Simulation summary

HSEsol run on TiSnS4, sheet, +2.4% biaxial strain in its plane finished: calculated electronic band gap = 0.9 eV
PBEsol+D3(BJ) run on ordered AlSe0.5S0.5 (P-6m2, no. 187), +3% isotropic strain within the (0001) plane finished: electron effective mass m* = 0.64 m_e
DFT (PBEsol) run on TaMoGe2Si2 (Amm2) finished: near-Fermi-level density of states (DOS, window half-width ≈ 0.2 eV) = 0.294 states/eV per atom
DFT (PBE) run on Ni3RuSi4 (Pm, no. 6) finished: ΔE_f = -0.5 eV per atom
PET-OMat-S (machine-learned potential) run on Ge2Sc2Te5 (P-3m1, no. 164) finished: ΔE_f = -0.7 eV per atom
PET-OMat-S (machine-learned potential) run on Ga2Pt4CuRe (R-3m, no. 166) finished: V/N = 15 Å^3/atom
r2SCAN meta-GGA run on NbHfPb2O6 (P4/mmm, no. 123) finished: near-Fermi-level density of states (DOS, window half-width ≈ 0.2 eV) = 0.387 states/eV per atom
DFT (PBE) run on GaFe3Sc2 (P63/mmc, no. 194) finished: crystallographic density D_x = 6.150 g/cc, average nearest-neighbour interatomic distance = 2.584 Å, lattice constant a = 5.012 Å, unit cell dimension c = 8.121 Å, mean distance d_avg of the 16 nearest atoms from the Sc site = 2.958 Å
DFT (PBEsol) run on KScNb2O6 (P4/mmm) finished: ΔE_f = -2.5 eV per atom
PET-MAD-S 1.6 (machine-learned potential) run on Pb2Hg3Se5 (I-4m2) finished: ΔE_f = -0.3 eV per atom
optB88-vdW run on PbSrF4 (R-3m) finished: electron effective mass m* = 0.60 m_e
r2SCAN meta-GGA run on Ga4TeSe2S (P3m1, no. 156), P3m1 configuration, 12% heteroatomic pairs finished: calculated electronic band gap = 0.8 eV
DFT (PBE) run on zinc blende Si0.5Ge0.5, +1.5% isotropic strain within the (001) plane (remark: without LO-TO splitting) finished: highest Γ-point phonon frequency = 392 cm^-1 [measured: Si0.5Ge0.5 (diamond-type random alloy, Fd-3m): highest zone-centre phonon 490 cm⁻¹ (film, 300 K, Raman scattering)]
MACE-MPA-0 (machine-learned potential) run on LuLaO3 (P3m1, no. 156), +1% isotropic strain within the (0001) plane finished: V/N = 15 Å^3/atom
MACE-MPA-0 (machine-learned potential) run on SnGe2SiO8 (Pm, no. 6), uniaxial strain ∥ [010]: -4.5% finished: V/N = 10 Å^3/atom
SevenNet-0+D3(BJ) (machine-learned potential) run on 3R-MoSSe, -2% isotropic strain within the (0001) plane finished: energy difference ΔE with respect to the unstrained lattice = 10.90 meV atom⁻¹, average of the two in-plane principal stresses (tension taken as positive) = -4.892 GPa